Computed values

r²SCAN run on CdNbIr2 (space group P4/mmm) finished: atomic volume = 16.4 A^3/atom
LDA run on Zn2Ge2P3Bi (space group C2) finished: atomic volume = 21.4 A^3/atom
PET-OMAD-S (machine-learned potential) run on ordered Sn0.5Ge0.5O2 (space group I-4m2), +2% biaxial strain in the (001) plane finished: atomic volume = 12.4 A^3/atom
LDA run on B3N2As (space group R32) finished: atomic volume = 12.7 A^3/atom
PET-MAD-S 1.6 (machine-learned potential) run on Cd3Al3Sb2AsSe3 (space group Cm) finished: atomic volume = 27.8 A^3/atom
PBEsol run on chalcopyrite copper gallium ditelluride (space group I-42d), -0.75% uniaxial strain along [001] finished: atomic volume = 26.7 A^3/atom
PBEsol run on Lu6WS12 (space group R-3) finished: atomic volume = 21.3 A^3/atom
MACE-MPA-0+D3(BJ) (machine-learned potential) run on MgO2 (space group Cmcm) finished: atomic volume = 10.4 A^3/atom
PBEsol run on MgHg3SeTe3 (space group R3m), -0.8% biaxial strain in the (0001) plane finished: atomic volume = 32.5 A^3/atom
optB88-vdW run on ZrSnSSe3 (space group Cm) finished: atomic volume = 25.9 A^3/atom
r²SCAN run on LaLuCo2Si2 (space group Imma) finished: atomic volume = 18.5 A^3/atom
HSE06 run on ZrRuIrAl (space group F-43m) finished: atomic volume = 15.3 A^3/atom
r2SCAN+rVV10 run on TaMo2N (space group C2/m) finished: atomic volume = 13.4 A^3/atom
AM05 run on HfScB4 (space group P6/mmm) finished: atomic volume = 9.8 A^3/atom
rVV10 run on rock-salt lead monosulfide, +3% uniaxial strain along [110] finished: atomic volume = 27.7 A^3/atom; vs lab value: unstrained PbS (Fm-3m): volume = 25.86 Å³/atom (120 K, diffraction)
r²SCAN run on NaClF (space group I4/mmm) finished: atomic volume = 16.9 A^3/atom
LDA run on ordered In0.5Ga0.5Sb (space group P3m1) finished: atomic volume = 30.8 A^3/atom
LDA run on NiGaAs (space group F-43m) finished: atomic volume = 14.8 A^3/atom
HSE06 run on CdHgSeTe (space group Pm), -0.8% uniaxial strain along [001] finished: atomic volume = 32.1 A^3/atom
PET-OMat-S (machine-learned potential) run on Cu3InSb2 (space group I4/mmm) finished: atomic volume = 20.1 A^3/atom
PBEsol run on Nb5Fe (space group P4/mmm) finished: atomic volume = 16.3 A^3/atom
PBEsol run on ordered Nb0.5Ta1.5Ru (space group Amm2) finished: atomic volume = 16.1 A^3/atom
PBEsol run on La2HfZrO7 (space group Cm), at 5 GPa finished: atomic volume = 13.0 A^3/atom
r²SCAN run on MgSc3O (space group Pm-3m) finished: atomic volume = 18.0 A^3/atom
r²SCAN run on MgSc4Zr (space group P4/mmm) finished: atomic volume = 24.1 A^3/atom
PET-OMAD-S (machine-learned potential) run on Sc2InN3 (space group Immm), +2% uniaxial strain along [100] finished: atomic volume = 11.7 A^3/atom
rVV10 run on HfSn2S6 (space group R-3), at 1.5 GPa finished: atomic volume = 22.7 A^3/atom
PBEsol run on TiPt3In2 (space group P4/mmm) finished: atomic volume = 16.9 A^3/atom
r²SCAN run on wurtzite lanthanum mononitride finished: atomic volume = 21.8 A^3/atom; vs lab value: LaN (Fm-3m): volume = 18.30 Å³/atom (diffraction)
r²SCAN run on Ba2Ir2CoRhB4 (space group C222) finished: atomic volume = 17.1 A^3/atom
PET-OMat-S (machine-learned potential) run on iron cyanamide (FeCN2) (space group R-3m) finished: atomic volume = 10.7 A^3/atom; vs lab value: FeCN2 (P63/mmc): volume = 10.87 Å³/atom (293 K, diffraction)
PBEsol run on SrAg2Ga (space group R-3m), -0.8% uniaxial strain along [1-100] finished: atomic volume = 23.6 A^3/atom